Calculated properties

Formula, Space group, Functional, Result, measured
α-Zr, P6_3/mmc, MS2, vL 4.86 km s⁻¹; shear-wave speed 2.57 km s⁻¹; Debye temperature 299 K, "longitudinal speed of sound = 4.65 km/s (polycrystal, 293 K), transverse speed of sound = 2.3 km/s, Debye temperature = 291 K (low-temperature value)"
L12 YPd3, Pm-3m, RPBE, V/N 18.1 Å^3/atom, volume = 16.89 Å³/atom (diffraction)
Cs2ZnGe3Se8, P212121, HSE06+D3, V/N 28.6 Å^3/atom, "volume = 30.14 Å³/atom (293 K, diffraction)"
cubic BaSnO3, -, "r2SCAN, corrected for spin-orbit coupling", calculated Eg (direct) 2.00 eV, "smallest direct gap = 3.57 eV (cubic perovskite, single crystal, 300 K, STEM-EELS)"
zinc-blende GaAs, -, PBEsol, stiffness matrix element C33 109 GPa; stiffness matrix element C44 55.0 GPa; stiffness matrix element C66 55.0 GPa, "C44 = 59.4 GPa (zincblende, single crystal, pure)"
Heusler Mn2VAl, -, OFR2, a-axis length 5.788 Å, "a = 5.874 Å (L21, 298 K)"
post-perovskite CaPtO3, -, PBE, a-axis length 3.179 Å; unit cell dimension b 9.987 Å; lattice parameter c 7.417 Å, "a = 3.126, b = 9.92, c = 7.351 Å (diffraction, on the paper's own axes)"
Y-Ni-Al compound YNiAl, P-62m, HSE06+D3, enthalpy of formation -0.66 eV/atom, -